Calculated properties

α-quartz GeO2 (space group P3221), (0001) surface, 9.5 Å film
functional: PBE
theoretical band-gap energy: 3.38 eV
expt.: bulk GeO2 (hexagonal, quartz type, P3121): band gap = 6.6 eV

wurtzite indium phosphide(10-10) slab (space group P63mc, no. 186), 7.1 Å thin film
functional: PET-OMAD-S (machine-learned potential)
E_surf: 0.60 J/m²
expt.: InP (F-43m): surface energy = 0.86 J/m² (single crystal, (110) face, indentation bend fracture)

TaVO5(010) slab (space group P21/m, no. 11), 3.7 Å thin film
functional: vdW-DF-cx
remark: doubtful: it includes the strain energy of another functional's geometry
E_surf: 0.69 J/m²

CaBi2 (space group Cmcm), (001) surface, 4.5 Å film
functional: PBEsol
vacuum work function: 3.77 eV

HfZrTiN3 (space group Imm2, no. 44), neutral vacant N site (Va(N)) (site 3 of 3), 30 atoms/cell
functional: PBEsol
avg. 1NN radial relaxation around the defect (+ outward, − inward): 0.072 angstrom
maximum host-atom displacement: 0.114 angstrom

InGaAlBSb4(010) slab (space group Cm, no. 8), 10.7 Å thin film
functional: r2SCAN
theoretical band-gap energy: 0.74 eV

β-zinc pyrovanadate(110) slab, 5.0 Å thin film
functional: HSE06
IP: 8.80 eV

α-NaFeO2-type potassium bismuth sulfide(11-20) slab, 10.4 Å thin film
functional: HSE06
theoretical band-gap energy: 1.80 eV
expt.: KBiS2 (R-3m): optical gap = 1.55 eV (at room temperature, by diffuse reflectance, on a powder)